First-principles data

Within rSCAN, Cs2FBr [P4/mbm] is found to have a calculated direct band gap of 4.603 eV.
monoclinic ScLiAs₂O₇ [C2] was studied in vdW-DF-C09, where its atomic volume equals 12 Å³ per atom.
Within r2SCAN meta-GGA, GeSiN2O [Cc] (remark: doubtful: it includes the strain energy of another functional's geometry) is found to have a formation energy per atom of -1.3 eV atom⁻¹.
hexagonal Mn₂Nb [P6₃/mmc] was studied in DFT (PBEsol), where its average DOS within approximately ±0.4 eV of the Fermi level equals 1.456 states/eV per atom.
orthorhombic Ga₂InP₃ [Cmc2₁] (-1% uniaxial strain along [100]) was studied in HSE06@PBE, where its calculated direct band gap equals 1.781 eV.
TiO2 [Fd-3m] was studied in r2SCAN meta-GGA (remark: doubtful), where its hole effective mass mh* harmonically averaged over directions equals 1.347 m₀. In experiments on TiO2 (anatase, I41/amd), the hole mass is 0.8 m_e (298 K).
Within DFT (PBEsol), Sc2O3 [R3m] (-0.5% uniaxial strain along [1-100]) is found to have an atomic volume of 12 Å³ per atom. When unstrained Sc2O3 (Ia-3) is measured, the volume is 11.80 Å³/atom (diffraction).
Within PBE+D3(BJ), trigonal Hf₂SSe₃ [P3m1] is found to have an atomic volume of 24 Å³ per atom.
ScAl3O6 [P-3m1] (at 4 GPa) was studied in PET-MAD-S 1.6 (machine-learned potential), where its atomic volume equals 10 Å³ per atom.
Within DFT (PBE), rhombohedral Co₁₆HfLa₂ [R3m] is found to have a formation energy per atom of -0.1 eV atom⁻¹.
LuMgAlC2 [P-4m2] was studied in DFT (PBE), where its hole effective mass mh* harmonically averaged over directions equals 0.750 m₀.
Within DFT (PBEsol), orthorhombic Al₄CoIr [Cmmm] is found to have an atomic volume of 16 Å³ per atom.
Within DFT (PBE), tetragonal GaScN₂ [I4₁/amd] is found to have a formation energy per atom of -1.0 eV atom⁻¹.
rhombohedral AlPd [R-3m] was studied in DFT (PBEsol), where its Debye temperature from elastic constants equals 378.1 K.
Within WC, VO₂(R) (+1.6% biaxial strain in the (001) plane) is found to have a calculated band gap Eg of 0.0 eV. When unstrained VO2 (monoclinic) is measured, the band gap is 0.6 eV (semiconducting phase, approximate value).
Within GFN1-xTB (tight binding), tetragonal GeSi₅N₈ [I-4] (+1.5% uniaxial strain along [110]) is found to have an atomic volume of 11 Å³ per atom.